orthorhombic Hf2V2C3N (Pmmm, no. 47)
functional: MS-PBEl
volume: 10.8 Å³ per atom

YSc3As3S (Amm2)
functional: PET-OMAD-S (machine-learned potential)
volume: 20.1 Å³ per atom

orthorhombic intermetallic Ti2CuZn (Cmmm, no. 65)
functional: r2SCAN+rVV10
volume: 14.8 Å³ per atom

ScRhCu4 (F-43m)
functional: r2SCAN meta-GGA
volume: 13.2 Å³ per atom

rhombohedral titanium aluminum nitride (Ti2AlN) (R-3m, no. 166)
functional: SevenNet-0 (machine-learned potential)
volume: 13.3 Å³ per atom

rhombohedral calcium gold silicide (CaAu2Si) (R-3m, no. 166)
functional: r2SCAN+SOC
volume: 20.9 Å³ per atom

monoclinic AuTe2S (Cm, no. 8)
functional: r2SCAN meta-GGA
volume: 27.1 Å³ per atom

Al2Se5 (I4/m)
functional: DFT-LDA
volume: 22.8 Å³ per atom

tetragonal Ga2AlBSb4 (P-42m, no. 111)
functional: HSE06 hybrid DFT
volume: 26.0 Å³ per atom

orthorhombic germania (GeO2) (Ima2, no. 46)
functional: CAM-B3LYP
volume: 20.1 Å³ per atom
observed: GeO2 (P42/mnm): volume = 9.20 Å³/atom (diffraction)

tetragonal strontium manganese germanide (SrMnGe) (P4/nmm, no. 129)
functional: DFT (PBEsol)
volume: 23.8 Å³ per atom
observed: volume = 24.24 Å³/atom (diffraction)

orthorhombic ordered In0.8Al0.2Sb (Imm2, no. 44)
functional: DFT (PBEsol)
volume: 33.4 Å³ per atom